Computed values

Hf$_3$C$_2$ in #127 by MS1 => theoretical bandgap 0.0 eV
Sc$_2$CoRh$_3$Sn$_2$ in #69, under uniaxial strain of +3% in the [100] direction by PET-OMat-S (machine-learned potential) => strain energy 5.129 meV atom⁻¹, uniaxial stress σ (positive in tension) 3.357 GPa
SrCaMgPAs in #36, (100) plane strained biaxially by +3.6% by PBEsol => direction-averaged hole mass m$_h$ (harmonic mean) 0.375 m_0, strain energy 16.02 meV atom⁻¹, half-trace of the in-plane stress tensor (compression negative) 2.788 GPa
VAu$_6$Zn in #123 by WC => theoretical bandgap 0.0 eV
Mg$_2$ZrTiPd$_4$Bi$_4$ in #82 by WC (remark: doubtful: it includes the strain energy of another functional's geometry) => formation energy per atom -0.5 eV per atom
NaLaNiCuAs$_2$ in #187, (0001) plane strained biaxially by +1.6% by HSE06 => electronic density of states near the Fermi level (within about 0.4 eV) 0.329 states/eV per atom, strain energy 6.108 meV atom⁻¹, half-trace of the in-plane stress tensor (compression negative) 2.909 GPa
SrAu$_3$Ge in #129 by r2SCAN => formation energy per atom -0.6 eV per atom
beta-WO$_3$ in #60, pressure: 8 GPa by PBEsol (remark: doubtful: the result may have an error that comes from the set-up or the analysis) => electron band mass 0.40 m_0; vs experiment: WO3 (P21/c) at ambient pressure: electron mass 0.9 m_e (298 K, approximate value)
Hf$_3$ZrO$_8$ in #115 by vdW-DF-C09 (remark: doubtful) => direction-averaged hole mass m$_h$ (harmonic mean) 1.188 m_0
Pt$_2$NiAl$_3$ in #69 by r2SCAN => D$_{calc}$ 8.904 g/cm3, mean NN distance 2.517 Å, unit-cell edge length a 8.183 Å, cell parameter along the b axis 8.195 Å, lattice constant c 11.79 Å
CoPdCu$_4$Zn$_6$ in #139 by PBEsol (remark: without LO-TO splitting) => highest Γ-point phonon frequency 245 1/cm
MoWSb$_3$ in #8, pressure: 2 GPa by SOGGA11 => electronic density of states near the Fermi level (within about 0.2 eV) 0.436 states/eV per atom
TiIrCoAl in #216 by r2SCAN => net spin moment 0.2 μB/atom
CuCd2AlTe4 in I-42m by HSE06 => D$_{calc}$ 5.470 g/cm3, mean NN distance 2.687 Å, unit-cell edge length a 6.294 Å, lattice constant c 12.66 Å, mean Al-site bond distance (CN = 4) 2.641 Å
Ni$_3$Au$_2$Ga$_2$ in #12, at the lattice parameters of Pd$_3$Au$_2$Ga$_2$ by PET-OMat-S (machine-learned potential) => bulk elastic modulus 50 GPa
Ge$_3$Sn$_8$C in #156, (0001) plane strained biaxially by -1.5% by GFN1-xTB (tight binding) => mean atomic volume 27 Å^3/atom
Ta$_3$B$_2$ in #127 by OFR2 => electronic density of states near the Fermi level (within about 0.2 eV) 0.260 states/eV per atom
Sr$_2$Cu$_2$Cr$_2$TeS$_5$ in #6 by PET-OMat-S (machine-learned potential) => bulk elastic modulus 56 GPa
Mg$_2$ZrCrN$_4$ in #10 by r2SCAN => electronic density of states near the Fermi level (within about 0.2 eV) 0.235 states/eV per atom, spin polarization near E$_F$ 98.23 %, largest single-site spin moment (m$_{max}$) 2.439 μ_B
VTi$_2$NbO$_8$ in #35 by PET-OMat-S (machine-learned potential) (remark: without LO-TO splitting) => highest Γ-point phonon frequency 773 1/cm
CsClF$_2$ in #194 by r2SCAN (remark: doubtful) => direction-averaged hole mass m$_h$ (harmonic mean) 4.232 m_0
PtZn$_7$ in #225 by optB88-vdW => electronic density of states near the Fermi level (within about 0.2 eV) 0.231 states/eV per atom
V5S4 in I4/m, +0.5% uniaxial strain along [001] by PET-OMAD-S (machine-learned potential) => mean atomic volume 14 Å^3/atom; vs experiment: unstrained V5S4 (I4/m): volume 14.47 Å³/atom (diffraction)
CoNi$_4$Cu$_3$ in #10, (001) plane strained biaxially by +1% by PET-OMat-S (machine-learned potential) => mean atomic volume 11 Å^3/atom